crystal; space group; system; functional; result; experiment
Zr3HfC4; C2/m, No. 12; +3% biaxial strain in the (010) plane, other dimensions held; PBE; "density of states within about 0.2 eV of the Fermi level 0.153 states/eV per atom; energy relative to the unstrained cell 37.60 meV/atom; mean in-plane stress, positive in tension 14.67 GPa"; -
Cd2MgTe3; P63mc, No. 186; -; AM05; "shear modulus (Hill average) 12.10 GPa; Young's modulus (Hill average) 32.61 GPa; elastic constant C11 53.70 GPa; elastic constant C12 29.31 GPa; elastic constant C13 23.67 GPa"; -
4H-silicon carbide; -; +1.5% biaxial strain in the (0001) plane; PBE; computed band gap 2.18 eV; unstrained SiC (4H, P63mc): band gap = 3.3 eV (indirect)
NiCrP; P-62m; -; PBEsol; "density 6.966 g/cm³; mean distance to the nearest neighbour 2.289 Å; lattice constant a 6.009 Å; lattice constant c 3.239 Å; mean distance from the Ni site to its 11 nearest neighbours 2.546 Å"; -
wurtzite boron nitride; -; +1.5% uniaxial strain along [0001]; r2SCAN; static dielectric constant 7.0; unstrained BN (phase not stated): static permittivity = 4.2 (ceramic, at 60 Hz)
Al3As2Sb; Cm, No. 8; +2% biaxial strain in the (001) plane; HSE06@PBE; computed smallest direct gap 1.820 eV; -
BiLiTe2; R3m, No. 160; -; PBEsol; hole mass (harmonic mean over directions) 0.285 m_e; -
silica (SiO2); P3121, No. 152; -; LDA; volume 12.3 Å³ per atom; volume = 12.58 Å³/atom (298 K, diffraction)
zinc-blende GaN; F-43m; +1.5% uniaxial strain along [001]; LDA; "mean electronic relative permittivity 6.184; long-wavelength refractive index (mean over directions) 2.487"; "unstrained GaN (cubic, F-43m): refractive index = 2.398 (at 589 nm); unstrained GaN (zinc blende, F-43m): electronic permittivity = 5.35 (single crystal, 300 K)"
BAs; -; sheet; HSEsol; computed smallest direct gap 1.163 eV; -
Ti3GeO8; Cm, No. 8; +3% biaxial strain in the (100) plane; revPBE; computed smallest direct gap 2.571 eV; -
Hg2Zn2S3Se; Pm; -; Stillinger-Weber (force field); "shear modulus (Hill average) 24.31 GPa; Young's modulus (Hill average) 65.56 GPa"; -
Pb2SSe; C2/m, No. 12; +3% biaxial strain in the (001) plane; PBEsol; volume 28.0 Å³ per atom; -
B1 cadmium telluride; -; +1% biaxial strain in the (001) plane; PBEsol; volume 27.2 Å³ per atom; unstrained CdTe (F-43m): volume = 34.01 Å³/atom (diffraction)
Pb2TiNbO6; P4/mmm; -4.5% uniaxial strain along [110]; LDA; density of states within about 0.2 eV of the Fermi level 0.229 states/eV per atom; -
CaMgO2; R-3m; -; rigid-ion Morse (force field); energy relative to the P4/mmm order -81.58 meV/atom; -